Calculated properties

Compound & Space group & System & Method & Remark & Result & expt. \\
\hline
ordered GaTe₀.₅S₂.₅ & P1 & - & GGA-PBEsol & - & average ε∞ 6.792; direction-averaged n(0) 2.606 & - \\
CuIn₂ & P4/mmm & - & BEEF-vdW & without LO-TO splitting & top zone-centre optical mode 156 cm-1 & - \\
NiGeO₃ & R3c & - & HSE06 & not the ground state & lowest ω_opt(Γ) (< 0 if imaginary) 200.1 cm-1 & - \\
La₂GaSbTe₆ & Cm & on the lattice of La2InSbTe6 & rVV10 & without LO-TO splitting & top zone-centre optical mode 203 cm-1 & - \\
ordered Sc₀.₄Al₀.₆N & Imm2 & - & MACE-MPA-0 (machine-learned potential) & - & volume per atom 12.2 Å3/atom & - \\
TaNi2Al & P4/mmm & - & AM05 & - & volume per atom 12.7 Å3/atom & - \\
BaYAgTe₃ & Cmcm & - & LDA & - & formation energy per atom -1.28 eV atom⁻¹ & - \\
TaGa₂ & P4/mmm & - & r²SCAN & - & ρλ along the c-axis 8.471 10⁻¹⁶ Ω m² & - \\
La₆BiO₁₂ & R3̄ & - & MACE-MPA-0 (machine-learned potential) & - & bulk modulus B0 113 GPa & - \\
ordered chalcopyrite zinc tin diphosphide & - & +1.6% uniaxial strain along [001], other dimensions held & HSE06 & - & average nearest-neighbor distance 2.442 Å; shortest bond length from Zn to its first coordination sphere 2.414 Å; maximum first-shell bond length around zinc 2.414 Å & - \\
Cu₇Si & Fm3̄m & +1% uniaxial strain along [110], other dimensions held & PET-OMAD-S (machine-learned potential) & without LO-TO splitting & top zone-centre optical mode 274 cm-1 & - \\
Ga₃P₂As & I4̄m2 & -3% biaxial strain in the (001) plane & HSE06 & - & calculated smallest direct gap 2.373 eV; energy relative to the unstrained structure 18.50 meV atom⁻¹; average in-plane stress (σxx + σyy)/2 (tensile > 0) -4.501 GPa & - \\
LiYBr4 & C2/m & - & r2SCAN+D3(BJ) & - & formation energy per atom -2.19 eV atom⁻¹ & - \\
Al5AsSb4 & R3m & -1.6% biaxial strain in the (0001) plane & GGA-PBEsol & - & energy relative to the unstrained structure 5.585 meV atom⁻¹; average in-plane stress (σxx + σyy)/2 (tensile > 0) -2.005 GPa & - \\
ordered GaAs₀.₈Sb₀.₂ & I4̄m2 & - & r²SCAN & - & bulk modulus B0 68 GPa & - \\
Na₂CaSnSTe₃ & Cm & +2% biaxial strain in the (100) plane & GGA-PBEsol & - & volume per atom 36.9 Å3/atom & - \\
BaCo₂As₂ & Fmmm & - & r²SCAN & - & calculated bandgap energy 0.00 eV & BaCo2As2 (I4/mmm): band gap 0 eV (metallic, no gap) \\
hcp titanium & - & +2.4% biaxial strain in the (10-10) plane & EAM (force field) & - & volume per atom 18.1 Å3/atom & unstrained Ti (P63/mmc): volume 17.66 Å³/atom (diffraction) \\
Pd₅GeP & P4/mmm & - & optB88-vdW & - & electronic density of states near the Fermi level (within about 0.2 eV) 0.450 states/eV per atom & - \\
In2CO & P-4m2 & - & GGA-PBEsol & - & volume per atom 16.1 Å3/atom & - \\
Mo3C2P & R32 & - & GGA-PBEsol & - & electronic density of states near the Fermi level (within about 0.4 eV) 0.293 states/eV per atom; VRH shear modulus G 186.1 GPa; E_VRH 464.2 GPa; highest Γ-point phonon frequency of the simulation cell 541.2 cm-1; mixing enthalpy with respect to P6̄m2 MoP and P6̄m2 MoC 208.6 meV atom⁻¹; Voigt-Reuss-Hill Poisson ratio ν_VRH 0.247 & - \\
Al₂TeSe₄ & I4/m & -2% uniaxial strain along [110] & LDA & - & energy relative to the unstrained structure 1.381 meV atom⁻¹; applied uniaxial stress (σ > 0 for tension) -0.922 GPa & - \\
Ta5Ru & C2/m & -3% uniaxial strain along [010] & HSE06 & - & electronic density of states near the Fermi level (within about 0.2 eV) 0.595 states/eV per atom; energy relative to the unstrained structure 11.52 meV atom⁻¹; applied uniaxial stress (σ > 0 for tension) -6.816 GPa & - \\
HfReSi & P-62m & on the lattice of TaReSi & GGA-PBEsol & - & electronic density of states near the Fermi level (within about 0.2 eV) 0.256 states/eV per atom & - \\
SrAg₆F₈ & R3̄ & -1.5% uniaxial strain along [1-100] & GGA-PBEsol & - & volume per atom 15.2 Å3/atom & - \\
InAlPSb & Pmm2 & at 6 GPa & HSE06 & - & calculated bandgap energy 0.96 eV & - \\
Al4P2BiSb & P-4m2 & - & HSE06 & - & formation energy per atom -0.35 eV atom⁻¹ & - \\
LiCuGa₂Se₂S₂ & C2 & - & GGA-PBEsol & - & lowest ω_opt(Γ) (< 0 if imaginary) 70.78 cm-1 & - \\
ZrNbRu₂ & Fm3̄m & - & optB88-vdW & - & formation energy per atom -0.42 eV atom⁻¹ & - \\
In₂GaN₂As & P3m1 & - & LDA & - & electronic density of states near the Fermi level (within about 0.2 eV) 0.089 states/eV per atom & - \\
BaSrAg₂P₂ & P3̄m1 & -3.6% biaxial strain in the (0001) plane & PET-MAD-S 1.6 (machine-learned potential) & - & volume per atom 23.6 Å3/atom & - \\
Al2PSb & I-42d & - & r²SCAN & - & volume per atom 24.6 Å3/atom & - \\